Calculations on ordered Mg0.2Zn0.8S [No. 156] with r²SCAN yield a B_0 of 74 GPa.
Calculations on Sn2GeSi [I-42d] with r²SCAN yield a B_0 of 59 GPa.
Calculations on Hf6Ge4Si4SbTe [No. 25] with r²SCAN yield a B_0 of 121 GPa.
Calculations on WAs2O7 [P21] with r2SCAN+U yield a B_0 of 21 GPa.
Calculations on LiTl2In3F12 [No. 14] with r2SCAN+rVV10 yield a B_0 of 37 GPa.
With r2SCAN+rVV10, we obtain for Pb2InTe2Br [No. 11] a B_0 of 25 GPa.
With r²SCAN, we obtain for BiCuI4 [No. 91] a B_0 of 18 GPa.
Calculations on Mo6Se7 [No. 1] with r²SCAN yield a B_0 of 32 GPa.
With GGA-PBEsol, we obtain for ZnFe3Ga28N32 [No. 156] a B_0 of 185 GPa.
Calculations on CuBSe2 [P-4m2] with r2SCAN+rVV10 yield a B_0 of 100 GPa.
Calculations on In3RhO6 [No. 206] with r²SCAN yield a B_0 of 184 GPa.
Calculations on RbHf4Ta2N9 [No. 2] with r²SCAN yield a B_0 of 81 GPa.
With r2SCAN+rVV10, we obtain for ThTeSe [No. 189] a B_0 of 84 GPa.
Calculations on Pt8Ge [No. 162] with r²SCAN yield a B_0 of 253 GPa.
Calculations on BiCu6O8 [No. 148] with r²SCAN yield a B_0 of 146 GPa.
With r²SCAN, we obtain for Gd2Zr2O7 pyrochlore a B_0 of 177 GPa. When it is measured, the bulk modulus is 174 GPa (ultrasonic pulse-echo).
Calculations on Cu3Mn2Ta2O12 [No. 201] with r2SCAN+U yield a B_0 of 233 GPa.
With r²SCAN, we obtain for LaBiO4 [No. 4] a B_0 of 124 GPa.
Calculations on MgAl12 [No. 148] with r²SCAN yield a B_0 of 87 GPa.
With r2SCAN+U, we obtain for Mn2Sc3AlO8 [No. 212] a B_0 of 166 GPa.
Calculations on K2Zn13Te14 [No. 115] with r2SCAN+rVV10 yield a B_0 of 46 GPa.
Calculations on Tl2Ag2HfTe4 [No. 132] with r2SCAN+rVV10 yield a B_0 of 24 GPa.
Calculations on double perovskite Ba2InSbO6 with r²SCAN yield a B_0 of 149 GPa.
Calculations on Ca5Pt3 [I4/mcm] with r²SCAN yield a B_0 of 52 GPa.
With r2SCAN+rVV10, we obtain for KLaCo3Ge3 [No. 129] a B_0 of 46 GPa.
Calculations on MgSc2SiO6 [No. 14] with r²SCAN yield a B_0 of 206 GPa.
Calculations on InGa2AlO6 [No. 33] with r2SCAN+rVV10 yield a B_0 of 187 GPa.
Calculations on TiAuAl [No. 194] with r²SCAN yield a B_0 of 137 GPa.
With r²SCAN, we obtain for Ag3NbS4 [P-43m] a B_0 of 24 GPa.
With r²SCAN, we obtain for BiSbO3 [No. 33] a B_0 of 26 GPa.
Calculations on Lu7HfV8O24 [Pm] with r²SCAN yield a B_0 of 202 GPa.
Calculations on HfNb3S2 [P4mm] with r2SCAN+rVV10 yield a B_0 of 104 GPa.